Simulation summary

When Sr2Ag5Cd5 (Cmmm) is calculated with r²SCAN, the bulk modulus B0 is 59 GPa. We ran r2SCAN+rVV10 on CdBaGeSe4 (Ama2) and found that its bulk modulus B0 is 33 GPa. When Mn2SrP2 (I4/mmm) is calculated with r²SCAN, the bulk modulus B0 is 56 GPa. We ran r²SCAN on CuBe2GaTe4 (I-4) and found that its bulk modulus B0 is 57 GPa. When Hg2CdO6S (P-1) is calculated with r2SCAN+rVV10, the bulk modulus B0 is 70 GPa. We ran r2SCAN+U on CaGaTi(PO4)3 (R3c) and found that its bulk modulus B0 is 143 GPa. When CuInTe2 (I-42d) is calculated with r2SCAN+rVV10, the bulk modulus B0 is 52 GPa. Measurements on it find a bulk modulus of 45 GPa (at room temperature). When PbCaTe2 (R-3m) is calculated with r²SCAN, the bulk modulus B0 is 41 GPa. We ran r²SCAN on TiFeBiSrO6 (R3) and found that its bulk modulus B0 is 120 GPa. When Mo2Se3S (P3m1) is calculated with r2SCAN+rVV10, the bulk modulus B0 is 52 GPa. When ZrLa3O (Pm-3m) is calculated with r2SCAN+rVV10, the bulk modulus B0 is 66 GPa. When Ir2Ru3Ca2B4 (Fmmm) is calculated with r²SCAN, the bulk modulus B0 is 177 GPa.